First-principles data

Q: What does r2SCAN give for cubic Ti₂MoTc (Fm-3m, no. 225)?
A: The ρ is 7.92 g cm⁻³, the E_coh per atom is 5.57 eV per atom and the Fermi-level density of states is 1.379 per eV per atom.

Q: What does r2SCAN give for orthorhombic Sm₃Ir₂Si₂ (Cmcm, no. 63)?
A: The volume is 20.8 Å³/atom.
Experiment gives Sm3Ir2Si2 (Cmcm) a volume of 20.58 Å³/atom (diffraction).